| crystal | space group | case | theory | remark | result | measured |
|---|---|---|---|---|---|---|
| monoclinic HgMg5O6 | C2/m, monoclinic | - | MACE-MPA-0 (machine-learned potential) | - | volume 10.5 Å3/atom | - |
| WC-type MoP | - | under biaxial strain of +3% in the (11-20) plane | LDA | - | volume 14.5 Å3/atom | unstrained MoP (P-6m2): volume 14.35 Å³/atom (diffraction) |
| orthorhombic GaCuSiO4 | Imma, orthorhombic | - | PBEsol | - | volume 9.7 Å3/atom | - |
| monoclinic TaB3 | C2/m, monoclinic | - | PET-OMat-S (machine-learned potential) | - | G_VRH 177.2 GPa; E_VRH 415.9 GPa; Poisson's ratio (Voigt–Reuss–Hill average) 0.174; polycrystalline longitudinal sound velocity 7.063 km/s; polycrystalline transverse sound velocity 4.439 km/s; θD from the mean sound velocity 678.7 K | - |
| rhombohedral ordered Mg0.2Cd0.8Se | R3m, rhombohedral | - | HISS | - | volume 28.0 Å3/atom | - |
| GaAl2B2N5 | Cm | +3.6% shear strain between [001] and [010] | PBEsol | - | energy relative to the unstrained structure 6.277 meV per atom; shear stress 6.436 GPa | - |
| monoclinic ordered Cs2SiAs0.5P1.5 | Cm, monoclinic | - | HSE06 | - | average electron effective mass 0.52 m₀ | - |
| Sn3PtS4Se4 | P3m1 | - | r2SCAN+D3(BJ) | - | formation energy from the elements -0.51 eV per atom | - |
| rhombohedral ScInO3 | R3c, rhombohedral | - | r2SCAN | - | formation energy from the elements -2.84 eV per atom | - |
| cubic Zn2TaMg | Fm-3m, cubic | - | TPSS | - | volume 15.9 Å3/atom | - |
| tetragonal ordered MgS0.25Se0.5Te0.25 | P-4m2, tetragonal | under uniaxial strain of -0.8% in the [110] direction | EV93 | - | calculated VBM–CBM gap 2.70 eV | - |
| tetragonal Sb3S2 | I4/mmm, tetragonal | - | optB88-vdW | - | formation energy from the elements 0.05 eV per atom | - |
| tetragonal CCl4 | I-42m, tetragonal | - | HSE06+D3 | - | frequency of the lowest Γ-point optical mode (negative values denote imaginary frequencies) 33.13 1/cm | - |
| Nb5V2 | R-3m | - | HSE06 | doubtful: it includes the strain energy of another functional's geometry | formation energy from the elements 0.05 eV per atom | - |
| monoclinic PbCd2SrTeSe3 | Pm, monoclinic | - | HSE06 | - | crystal density 5.723 g cm⁻³; average nearest-neighbor distance ⟨dNN⟩ 2.726 Å; lattice parameter along the a axis 7.399 Å; unit cell dimension b 4.470 Å; cell length c 7.757 Å; β angle of the conventional unit cell 89.93 ° | - |
| rhombohedral ordered In0.4Ga0.6As0.2Sb0.8 | R3m, rhombohedral | - | MGGAC | - | hole effective mass mh* harmonically averaged over directions 0.187 m₀ | - |